Compound	Space group	System	measured	Theory	Remark	Mean atomic volume [Å³ per atom]
indium sesquitelluride (In2Te3)	Imm2	+3% uniaxial strain along [001]	unstrained In2Te3 (F-43m): volume = 35.18 Å³/atom (diffraction)	PBE+D3(BJ)	-	36.0
LiOsGe2O6	Fm-3m	-	-	r2SCAN meta-GGA	-	11.1
BaSrZr2O6	Amm2	-	-	DFT (PBEsol)	-	14.4
ordered InSe0.5S0.5	P-3m1	-0.5% biaxial strain in the (0001) plane	-	PBEsol+D3(BJ)	-	26.1
body-centered cubic elemental magnesium	-	-	Mg (P63/mmc): volume = 23.79 Å³/atom (diffraction)	DFT (PBE)	-	22.8
WC-type niobium(III) nitride	-	-	volume = 10.44 Å³/atom (diffraction)	PW91	-	11.2
ordered Ga0.75Al0.25Sb	Amm2	-	-	DFT-LDA	-	28.0
AlN	F-43m	-	AlN (P63mc): volume = 10.43 Å³/atom (diffraction)	PET-OMAD-S (machine-learned potential)	-	10.5
PdWS2Se2	Cm	-	-	rVV10	-	21.0
Zn2Cd2SeTe3	R3m	-	-	rev-vdW-DF2	-	31.1
In2Ga3N5	R3m	-	-	r2SCAN meta-GGA	-	13.1
AgCu7O4	P2/m	+1.5% biaxial strain in the (010) plane	-	DFT (PBEsol)	-	13.2
SnGe4Si7	Cm	+0.75% uniaxial strain along [010]	-	r2SCAN meta-GGA	-	22.1
SnSi5	P3m1	-	-	DFT-LDA	-	21.8
HoOs2Pb2	I4/mmm	-	-	DFT (PBEsol)	-	22.4
TlGeI3	Cmcm	-	-	PET-MAD-S 1.6 (machine-learned potential)	-	37.3
Zr2CN	P4/mmm	-3% uniaxial strain along [001]	-	MACE-MPA-0 (machine-learned potential)	-	12.3
Cu2InScO4	P2/m	-	-	DFT-LDA	-	12.8
Fe2AsBr	P-6m2	-	-	DFT (PBEsol)	-	16.6
Pt7Cu	Fm-3m	-	volume = 14.77 Å³/atom (diffraction)	EAM (force field)	-	14.5
rhodium aluminide (RhAl)	P-6m2	-	-	DFT (PBE)	-	14.3
WPt	Pmma	-3% biaxial strain in the (100) plane	-	DFT-LDA	-	14.2
rock-salt CrN	Fm-3m	-	volume = 8.92 Å³/atom (diffraction)	revTPSS	not the ground state; doubtful	9.0
ordered CdS0.8Se0.2	R3m	-0.8% biaxial strain in the (10-10) plane	-	DFT (PBEsol)	-	25.3